First-principles data

Ba6N3I2Cl (#164) was studied in DFT-HSE06, where its computed energy gap equals 1.91 eV.
Within DFT-r2SCAN, Ca3Rh8B6 (#69) is found to have a computed energy gap of 0.00 eV. Experimentally, it has a band gap of 0 eV (a metal, no gap).
Ba2MnS4 (#139) was studied in DFT-HSE06, where its computed energy gap equals 0.00 eV.
Within DFT-HSE06, BaAgRhCl6 (#149) is found to have a computed energy gap of 2.85 eV.